We ran r²SCAN on tetragonal SrPdAuAs2(100) surface (space group P4/nmm) (4.5 Å thin film) and found that its surface energy γ is 0.68 J/m².

When tetragonal ordered Rb0.5K0.5HI2 (space group I422) is calculated with GGA-PBEsol, the v_L (polycrystal) is 2.156 km/s, the polycrystalline shear wave velocity is 1.184 km/s and the Debye temperature from elastic constants is 120.0 K.

When In substituting for Au (8-fold site) in Ca2Au3Zn4Sn (space group C222) (1 in 9) is calculated with GAM, the density of electronic states g(E) within roughly 0.4 eV on either side of the Fermi level is 0.410 states/eV per atom.

When a Zr-for-Ta substitution (Zr_{Ta}) (next to 12 Co, 3 Ta and 1 W) in trigonal ordered TaW0.5Mo0.5Co4 (space group P3m1) (1 in every 6 substituted) is calculated with r²SCAN, the ΔE_sub is -0.05 eV.

We ran r²SCAN on cubic ScHfCuGa(110) surface (space group F-43m) (9.2 Å thin film) (remark: doubtful) and found that its net magnetic moment μ is 0.21 Bohr magnetons per atom.

When a Pt-for-Fe substitution (Pt_{Fe}) (next to 4 Fe and 4 Ga) in D03 Fe3Ga (space group Fm-3m) (1 in every 24 substituted) is calculated with r²SCAN, the length of lattice vector a is 5.816 Å, the average nearest-neighbor distance at the 8-coordinate dopant site is 2.574 Å and the per-atom volume change ΔV/V_0 is 1.119 %.

When tetragonal FeGe2(100) surface (space group I4/mcm) (5.8 Å thin film) is calculated with HSE, the theoretical energy gap is 0.00 eV. In experiments on bulk FeGe2 (I4/mcm), the band gap is 0 eV (metallic, no gap).

When monoclinic Hf5TaW2C8 (space group P2/m) is calculated with HISS+SOC (remark: doubtful: it includes the strain energy of another functional's geometry), the ΔH_mix relative to Ta3WC4 (R-3m) and Hf3WC4 (R-3m) is -25.37 meV/atom.

When a free-standing 2D crystal of 1T-HfSe2 (space group P-3m1) (4-layer slab) is calculated with rev-vdW-DF2, the electron band mass is 0.34 m₀.

When tetragonal Mg3Pt12Ag (space group P4/mmm) is calculated with optB88-vdW, the density of electronic states g(E) within roughly 0.4 eV on either side of the Fermi level is 0.779 states/eV per atom.

We ran r²SCAN on P substituting for O (4-fold site) in LaSbO4 (space group C2/c) (1 in 16) (remark: doubtful) and found that its theoretical largest spacing between adjacent energy levels near the Fermi level is 0.866 eV.

When a neutral B interstitial in MnFe5Co6 (space group Immm) (24-atom cell) is calculated with r²SCAN, the density of electronic states g(E) within roughly 0.4 eV on either side of the Fermi level is 0.370 states/eV per atom, the spin polarization around the Fermi energy is -21.60 %, the M_tot per cell is 56.12 μ_B and the largest local spin magnetic moment μ_spin is 3.144 μ_B.

We ran GGA-PBEsol on tetragonal Cs3PtO4(100) surface (space group I4/mmm) (10.1 Å thin film) and found that its electron work function is 4.34 eV.

We ran GGA-PBEsol on rhombohedral HgZn2S2Se (space group R3m) and found that its volume per atom is 22.1 Å3/atom.

We ran r2SCAN+D3(BJ)+SOC on Na substituting for Ca in CaGeO3 perovskite (space group Pnma) (1 in 8) and found that its ΔE_sub is 5.30 eV.

We ran MACE-MPA-0 (machine-learned potential) on an In-for-Al substitution (In_{Al}) in tetragonal HfTi2Al4 (space group I4/mmm) (1 in every 16 substituted) and found that its ΔE_sub is 0.64 eV.

When Fe2PtNi5 (space group Pbam) is calculated with EV93, the density of electronic states g(E) within roughly 0.4 eV on either side of the Fermi level is 0.814 states/eV per atom, the spin polarization around the Fermi energy is -63.19 % and the largest local spin magnetic moment μ_spin is 3.019 μ_B.

We ran rMS-RPBEl on the (100) surface of NbMoO4 (space group I-4m2) (6.0 Å film) (remark: doubtful: it includes the strain energy of another functional's geometry) and found that its surface energy γ is 0.97 J/m².

We ran GGA-PBEsol on orthorhombic LaYSc2O6(110) surface (space group Pmn2_1) (9.3 Å thin film) and found that its electron affinity is 1.51 eV.

We ran AM05 on orthorhombic CaZnSn(001) surface (space group Pnma) (11.9 Å thin film) and found that its electron work function is 1.87 eV.

When cubic NbFe2 (space group Fd-3m) is calculated with r²SCAN, the length of lattice vector a is 6.896 Å.

We ran HSE on rhombohedral TaNi3(0001) surface (space group R-3m) (12.8 Å thin film) and found that its electron work function is 5.02 eV.

When Hf2NiGe2 (space group C2/m) is calculated with GGA-PBEsol, the volume per atom is 16.1 Å3/atom.

When a Pd-for-Ru substitution (Pd_{Ru}) in hexagonal Ru2B3 (space group P6_3/mmc) (6.25% Pd substitution) is calculated with HISS, the density of electronic states g(E) within roughly 0.4 eV on either side of the Fermi level is 0.127 states/eV per atom.

We ran r²SCAN on Co2Ni3PtSi6 (space group Pm) and found that its mean bond length at the Ni site for 6-fold coordination is 2.379 Å and its mean bond length at the Pt site for 6-fold coordination is 2.465 Å.

We ran HSE on a (100) film of BaInP (about 8 Å thick (on the ordered crystal's own axes), with Ca for the outermost Ba) and found that its theoretical energy gap is 0.00 eV.

When monoclinic NbV3As4Te4 (space group C2) is calculated with GGA-PBEsol, the density of electronic states g(E) within roughly 0.4 eV on either side of the Fermi level is 0.777 states/eV per atom, the spin polarization around the Fermi energy is 33.26 %, the largest local spin magnetic moment μ_spin is 0.883 μ_B and the ΔH_mix relative to NbAsTe (Immm) and VAsTe (Immm) is 7.446 meV/atom.

When TaW3S2Se6 (space group P-6m2) is calculated with r²SCAN, the density of electronic states g(E) within roughly 0.4 eV on either side of the Fermi level is 0.170 states/eV per atom.

We ran HSE on a Ga-for-Al substitution (Ga_{Al}) (site 2 of 3) in tetragonal TaIr4Al5 (space group P4/mmm) (1 in every 20 substituted) and found that its ΔE_sub is 0.65 eV.

We ran HSE on tetragonal Zr5Ru4Ni(101) surface (space group P4/mmm) (9.5 Å thin film) (remark: doubtful: it includes the strain energy of another functional's geometry) and found that its surface energy γ is 2.50 J/m².

We ran HSE on a Ga-for-Co substitution (Ga_{Co}) (next to 4 Co, 4 Pd and 4 Pt) in tetragonal Co4Pt3Pd (space group P4/mmm) (25% Ga substitution) (remark: doubtful: the cell isn't fully relaxed) and found that its density of electronic states g(E) within roughly 0.4 eV on either side of the Fermi level is 0.389 states/eV per atom, its spin polarization around the Fermi energy is -49.76 %, its M_tot per cell is 7.84 μ_B and its largest local spin magnetic moment μ_spin is 2.470 μ_B.

We ran DFT-LDA on a neutral Al monovacancy (V_{Al}) (site 1 of 2) in tetragonal ordered Ga0.25Al0.75N (space group P-4m2) (32 atoms per supercell) (remark: doubtful) and found that its M_tot per cell is 0.208 μ_B and its largest local spin magnetic moment μ_spin is 0.018 μ_B.